Calculated properties

Q: What does DFT-PBEsol give for Cu2V (Immm) (remark: without LO-TO splitting)?
A: The highest zone-center phonon frequency is 266 cm-1.

Q: What does PET-OMAD-S (machine-learned potential) give for ordered Ge0.375Si0.625 (R3m) (remark: without LO-TO splitting)?
A: The highest zone-center phonon frequency is 483 cm-1.

Q: What does DFT-PBEsol give for Zn2SrF6 (C2/m) (-1.2% isotropic strain within the (001) plane) (remark: without LO-TO splitting)?
A: The highest zone-center phonon frequency is 458 cm-1.

Q: What does PET-MAD-S 1.6 (machine-learned potential) give for SnZnPbMgTe4 (P2/m) (same cell size and shape as MgPbCdSnTe4) (remark: without LO-TO splitting)?
A: The highest zone-center phonon frequency is 175 cm-1.

Task: estimate the DFT-PBEsol result for InBa5 (P4/mmm) (-1.2% isotropic strain within the (100) plane) (remark: without LO-TO splitting).
Answer: highest zone-center phonon frequency 88 cm-1

Task: estimate the DFT-PBEsol result for Ga3In4N3As4 (R3m) (remark: without LO-TO splitting).
Answer: highest zone-center phonon frequency 590 cm-1

Q: What does PET-OMat-S (machine-learned potential) give for V4WRu (Cmmm) (remark: without LO-TO splitting)?
A: The highest zone-center phonon frequency is 325 cm-1.

Q: What does HSEsol give for GaTiSc2 (P4/mmm) (remark: without LO-TO splitting)?
A: The highest zone-center phonon frequency is 246 cm-1.

Q: What does MACE-MPA-0 (machine-learned potential) give for Ti2TaAl3 (P2/m) (remark: without LO-TO splitting)?
A: The highest zone-center phonon frequency is 297 cm-1.

Task: estimate the PET-OMat-S (machine-learned potential) result for W4Nb2TaAg (C2/m) (remark: without LO-TO splitting).
Answer: highest zone-center phonon frequency 260 cm-1

Task: estimate the DFT-r2SCAN result for Cu2AuSbS4 (I-42m) (remark: doubtful: the cell may not be fully relaxed; without LO-TO splitting).
Answer: highest zone-center phonon frequency 321 cm-1

Task: estimate the PET-MAD-S 1.6 (machine-learned potential) result for Au2ScLuO6 (P2/m) (+4.5% isotropic strain within the (100) plane) (remark: without LO-TO splitting).
Answer: highest zone-center phonon frequency 732 cm-1

Task: estimate the GFN1-xTB (tight binding) result for 3R-molybdenum diselenide (uniaxial strain ∥ [11-20]: -3%) (remark: doubtful: it relaxed to a cell whose proportions differ from the given one's by over 8%; without LO-TO splitting).
Answer: highest zone-center phonon frequency 294 cm-1
In experiments on MoSe2 (bilayer, P63/mmc), the highest zone-centre phonon is 354 cm⁻¹ (few layers, 2 layers, 4 K, near-resonant Raman).

Task: estimate the PET-OMAD-S (machine-learned potential) result for Pb3HgSe3Te (R3m) (at 4 GPa) (remark: without LO-TO splitting).
Answer: highest zone-center phonon frequency 156 cm-1

Task: estimate the DFT-PBEsol result for ordered Mg0.5Zn0.5SnSb2 (I-4) (at 4.5 GPa) (remark: without LO-TO splitting).
Answer: highest zone-center phonon frequency 308 cm-1

Q: What does PET-OMat-S (machine-learned potential) give for CuAu2Pt (Cmmm) (remark: without LO-TO splitting)?
A: The highest zone-center phonon frequency is 189 cm-1.

Q: What does PET-MAD-S 1.6+D3(BJ) (machine-learned potential) give for Zn2HgSeTe2 (Imm2) (uniaxial strain ∥ [010]: -0.5%) (remark: without LO-TO splitting)?
A: The highest zone-center phonon frequency is 201 cm-1.

Q: What does DFT-r2SCAN give for Y3Fe2Hg (P4/mmm) (remark: not the ground state; doubtful: it relaxed to a cell whose proportions differ from the given one's by over 8%; without LO-TO splitting)?
A: The highest zone-center phonon frequency is 185 cm-1.

Q: What does DFT-HSE06 give for AgAl7 (P2/m) (remark: without LO-TO splitting)?
A: The highest zone-center phonon frequency is 320 cm-1.

Task: estimate the DFT-r2SCAN result for AgIr2Ru (P3m1) (remark: without LO-TO splitting).
Answer: highest zone-center phonon frequency 238 cm-1

Task: estimate the DFT-PBEsol result for MnAl (manganese aluminum) (P4/mmm) (remark: without LO-TO splitting).
Answer: highest zone-center phonon frequency 350 cm-1

Task: estimate the PET-OMAD-S (machine-learned potential) result for MgSO4 (Pmn21) (remark: without LO-TO splitting).
Answer: highest zone-center phonon frequency 1204 cm-1
Experiment gives MgSO4 (Pnma) a highest zone-centre phonon of 1256 cm⁻¹ (powder, Raman spectroscopy).

Q: What does DFT-PBEsol give for Ag3PS4 (Pmn21) (+1% biaxial strain in the (001) plane) (remark: without LO-TO splitting)?
A: The highest zone-center phonon frequency is 515 cm-1.

Task: estimate the DFT-r2SCAN result for Ga2InP3 (Cmc21) (remark: without LO-TO splitting).
Answer: highest zone-center phonon frequency 384 cm-1